Computed values

compound, space group, case, lab value, method, V/N [Å³/atom]
Ba3CoO6, C2/m, -, -, r2SCAN meta-GGA, 15.8
wurtzite GaP, -, "(10-10) biaxial strain, ε = +1.5%", unstrained GaP (F-43m): volume = 20.24 Å³/atom (diffraction), GFN1-xTB (tight binding), 23.0
NiTe, R3m, -, NiTe (P63/mmc): volume = 18.45 Å³/atom (diffraction), r2SCAN meta-GGA, 19.1
Zr2MoCu, P4/mmm, -, -, HSE06 hybrid DFT, 18.1
Ba2SrIn2, P-3m1, -, -, AM05, 41.3
HfW2AlN4, P3m1, -, -, PET-OMat-S (machine-learned potential), 12.3
BaPdHgGa, R3m, -, -, N12, 25.7
BaMgPd2Zn2, P-3m1, -, -, HSE06 hybrid DFT, 22.0